Simulation summary

DFT-PBE gives fcc Ni (no spin) a lattice parameter a of 3.510 Å, a ρ_calc of 9.013 g/cm^3 and an avg. NN distance r_NN of 2.482 Å. As measured, Ni (cubic, Fm-3m) has a = 3.52 Å (300 K). As measured, Ni (fcc, Fm-3m) has a density of 8.9 g/cm³ (298 K).
DFT-r2SCAN predicts that CuZr (space group Cm) (+0.5% biaxial strain in the (001) plane) has a lattice parameter a of 6.602 Å, a unit-cell edge length b of 8.273 Å, a c of 5.236 Å, a ρ_calc of 7.367 g/cm^3, an avg. NN distance r_NN of 2.636 Å and a minimum first-shell distance around Zr of 2.654 Å. Experiment gives unstrained CuZr (amorphous, metallic glass) a density of 7.33 g/cm³.
DFT-PBEsol predicts that ordered Hf0.8Zr0.2N (space group R-3m) has a lattice parameter a of 3.184 Å, a c of 39.02 Å, a ρ_calc of 12.73 g/cm^3, an avg. NN distance r_NN of 2.240 Å, a minimum first-shell distance around N of 2.218 Å and a distance from nitrogen to the furthest atom in its first coordination sphere of 2.292 Å.
DFT-r2SCAN gives InAl3N4 (space group Cm) a lattice parameter a of 11.77 Å, a unit-cell edge length b of 3.202 Å, a c of 5.574 Å, a ρ_calc of 4.501 g/cm^3, an avg. NN distance r_NN of 1.917 Å and a cell angle beta (conventional cell) of 117.8 deg.
DFT-PBE predicts that Al12As9P2Sb (space group Pm) (+2.4% biaxial strain in the (010) plane) has a lattice parameter a of 7.183 Å, a unit-cell edge length b of 8.010 Å, a c of 10.16 Å, a ρ_calc of 3.357 g/cm^3, an avg. NN distance r_NN of 2.478 Å and a minimum first-shell distance around P of 2.433 Å.
DFT-PBEsol gives ordered CuIn0.5Al0.5O2 (space group P-3m1) a lattice parameter a of 3.069 Å, a c of 11.54 Å, a ρ_calc of 5.875 g/cm^3, an avg. NN distance r_NN of 1.893 Å, a minimum first-shell distance around Al of 1.988 Å and a distance from aluminum to the furthest atom in its first coordination sphere of 1.988 Å.
DFT-PBE gives Li2NbO6Os (space group R3) (-2.4% biaxial strain in the (0001) plane) a lattice parameter a of 5.044 Å, a c of 13.99 Å, a ρ_calc of 6.352 g/cm^3, an avg. NN distance r_NN of 1.954 Å, a minimum first-shell distance around Nb of 1.954 Å and a distance from niobium to the furthest atom in its first coordination sphere of 2.023 Å.
DFT-PBEsol gives Ag3Cu3In2 (space group Pmm2) (+1% uniaxial strain along [100]) a lattice parameter a of 2.941 Å, a unit-cell edge length b of 8.623 Å, a c of 5.191 Å, a ρ_calc of 9.382 g/cm^3, an avg. NN distance r_NN of 2.677 Å and a minimum first-shell distance around Ag of 2.614 Å.
DFT-PBEsol gives Co5Fe3 (space group Amm2) (-2.4% biaxial strain in the (001) plane) a lattice parameter a of 3.997 Å, a unit-cell edge length b of 4.790 Å, a c of 8.749 Å, a ρ_calc of 9.164 g/cm^3, an avg. NN distance r_NN of 2.387 Å and a minimum first-shell distance around Fe of 2.385 Å.
DFT-r2SCAN gives Cu3PS4 (space group Pmn21) a lattice parameter a of 7.214 Å, a unit-cell edge length b of 6.286 Å, a c of 6.035 Å, a ρ_calc of 4.245 g/cm^3 and an avg. NN distance r_NN of 2.151 Å. Experimentally, it has a = 7.289, b = 6.334, c = 6.083 Å (single crystal, 296 K, single-crystal XRD, on the paper's own axes).
DFT-r2SCAN gives perovskite BaO3Sn a lattice parameter a of 4.135 Å, a ρ_calc of 7.139 g/cm^3, an avg. NN distance r_NN of 2.239 Å, a minimum first-shell distance around Sn of 2.068 Å and a distance from tin to the furthest atom in its first coordination sphere of 2.068 Å. When BaO3Sn (Pm-3m) is measured, a = 4.116 Å (cubic) and the density is 7.24 g/cm³.
PBE+D3(BJ) gives S3TaTeW (space group P3m1) a lattice parameter a of 3.313 Å, a c of 12.35 Å, a ρ_calc of 8.328 g/cm^3 and an avg. NN distance r_NN of 2.492 Å.
DFT-PBE predicts that ordered Mg0.4Zn0.6O (space group R3m) (-2% uniaxial strain along [0001]) has a lattice parameter a of 3.286 Å, a c of 39.00 Å, a ρ_calc of 4.436 g/cm^3, an avg. NN distance r_NN of 1.984 Å, a minimum first-shell distance around Mg of 1.980 Å and a distance from magnesium to the furthest atom in its first coordination sphere of 1.983 Å.
PBE+U gives EuI6Sr2 (space group C2/c) a lattice parameter a of 18.17 Å, a unit-cell edge length b of 8.266 Å, a c of 11.94 Å and a cell angle beta (conventional cell) of 113.4 deg.
DFT-PBEsol gives CoPdSi2 (space group P2_1) (-1% biaxial strain in the (001) plane) a lattice parameter a of 4.544 Å, a unit-cell edge length b of 4.566 Å, a c of 4.668 Å, a ρ_calc of 7.599 g/cm^3, an avg. NN distance r_NN of 2.373 Å and a minimum first-shell distance around Co of 2.337 Å.
DFT (LDA) gives MoTaW (space group Fmm2) (+1.6% biaxial strain in the (001) plane) a lattice parameter a of 3.213 Å, a unit-cell edge length b of 4.582 Å, a c of 13.16 Å, a ρ_calc of 15.79 g/cm^3, an avg. NN distance r_NN of 2.691 Å and a minimum first-shell distance around W of 2.667 Å.